Calculated properties

- KNbCl<sub>6</sub> in I-4: HSE06 calculated electronic band gap 3.31 eV
- Fe2Al2Mo2O13 in P312: r2SCAN (remark: the magnetic order is undecided) largest atomic magnetic moment 1.61 μB, J<sub>s</sub> 0.00 T
- CuV<sub>2</sub>O<sub>6</sub> in Pm: r2SCAN+U largest atomic magnetic moment 0.62 μB, J<sub>s</sub> 0.00 T, energy advantage of parallel spin alignment over the best alternative arrangement -52 meV per magnetic atom; vs experiment: CuV2O6 (triclinic, P-1): ordered moment 0.7 μB (for Cu, 0 K, powder neutron diffraction with NMR extrapolation)
- KN<sub>3</sub> in C2/m: r2SCAN magnetization M 0.00 μB/atom
- ReMn3H6 in R-3m: r2SCAN+rVV10 E<sub>f</sub> 0.07 eV/atom
- YPt<sub>3</sub>Ga<sub>2</sub> in P6mm: r2SCAN E<sub>f</sub> -0.97 eV/atom
- Hf<sub>2</sub>Ta<sub>3</sub>Ge<sub>3</sub>C in P6<sub>3</sub>/mcm: r2SCAN V/N 15.8 Å3/atom
- FeAl<sub>3</sub>O<sub>6</sub> in R3: r2SCAN+U V/N 8.9 Å3/atom
- Cs<sub>2</sub>LiAlF<sub>6</sub> in Fm-3m: r2SCAN calculated electronic band gap 8.17 eV
- CaYO2(NO2) in Cmm2: an optimally tuned hybrid (PBE-based, with a spin-orbit correction) calculated difference between the minimum direct gap and the fundamental gap with the optimally tuned hybrid functional 0.23 eV
- Zr<sub>7</sub>Rh<sub>3</sub> in P6<sub>3</sub>mc: r2SCAN magnetization M 0.00 μB/atom
- ScPd2 in Immm: r2SCAN E<sub>f</sub> -0.81 eV/atom